DFT results

crystal & symmetry & system & method & result & measured \\
\hline
rock-salt CsF & Fm-3m & - & r²SCAN & clamped-ion permittivity ε$_{∞}$ computed with the r2SCAN functional 2.29 & electronic permittivity = 2.16 (293 K) \\
rock-salt scandium mononitride & No. 225 & - & GGA-PBE & shear modulus 156 GPa; elastic modulus 372 GPa & - \\
In$_{2}$P$_{2}$O$_{7}$ & No. 148 & - & r2SCAN+U & calculated E$_{g}$ (direct) 4.45 eV & - \\
CrSb$_{3}$ & No. 204 & - & r²SCAN & theoretical density 6.40 g/cc; energy relative to competing phases 9 meV/atom; crystal binding energy relative to isolated atoms 2.84 eV per atom; density of states at the Fermi level 0.06 per eV per atom & - \\
CsNbNF$_{3}$ & No. 12 & - & r²SCAN & formation enthalpy -2.74 eV per atom & - \\
LaScSe$_{3}$ & No. 63 & - & r2SCANh & calculated E$_{g}$ 1.00 eV & - \\
Li$_{2}$V$_{5}$F$_{12}$ & No. 148 & - & GGA-PBE & mean atomic volume 11.9 A^3/atom & - \\
NbI3Br & P21/c & gap: HSE06, wavelength: 589, thickness: 500 & HSE06, changed by as much as spin-orbit coupling changes PBE's & calculated E$_{g}$^SOC 1.23 eV & - \\